Calculated properties

When ReSSe [P-6m2] is calculated with DFT (PBE), the electronic DOS in a window of about ±0.4 eV centered on the Fermi energy is 0.765 states/eV per atom. We ran DFT (r2SCAN) on arsenic replacing tellurium (AsTe) (site 4 of 5) in W2Mo2Te5SSe2 [Cm] (1-in-10 replacement) (remark: doubtful: it includes the strain energy of another functional's geometry) and found that its energy of substitution is 0.60 eV. We ran PBE+D3(BJ) on a freestanding sheet of diarsenic tritelluride (As2Te3) [C2/m] (4L) and found that its electron affinity χ is 4.27 eV. We ran DFT-LDA on TiSn2S6 [C2/m] and found that its average volume per atom is 20.3 A^3/atom. We ran LDA+U on cadmium replacing lithium (CdLi) in cubic dilithium sulfide (1-in-32 replacement) and found that its net spin magnetic moment per cell is 0.997 μ_B and its largest local magnetic moment (spin contribution) is 0.206 μ_B. We ran PW91 on Sn2GeSi [R3m] (remark: doubtful: it includes the strain energy of another functional's geometry) and found that its ΔHf is 0.20 eV per atom. We ran DFT (PBEsol) on a (11-20)-oriented surface of hcp copper [P6_3/mmc] (7.7 Å thick film) and found that its electronic DOS in a window of about ±0.2 eV centered on the Fermi energy is 0.354 states/eV per atom. When AgBiOTe [P4/nmm] is calculated with DFT (PBE) (remark: doubtful: it includes the strain energy of another functional's geometry), the ΔHf is -0.53 eV per atom. In experiments on WMoS4 (alloy, P63/mmc), the band gap is 1.4 eV (photoluminescence at ambient conditions). When WMoS4 [Pm] is calculated with r2SCAN+rVV10, the computed E_gap is 0.91 eV. We ran SevenNet-0+D3(BJ) (machine-learned potential) on TaNbO5 [P1] and found that its excess enthalpy over a mechanical mixture of Cm Ta2O5 and Cm Nb2O5 is 1.943 meV atom⁻¹. When the (110) surface of GaTaO4 [I41/amd] (4.5 Å film) is calculated with DFT (PBEsol), the avg. NN distance rNN is 1.920 Å, the height difference between the highest and lowest nuclei in the film is 4.097 Å and the smallest interatomic separation is 1.877 Å. We ran DFT (PBEsol) on NbTiO4 [Cmmm] and found that its electronic DOS in a window of about ±0.2 eV centered on the Fermi energy is 0.573 states/eV per atom.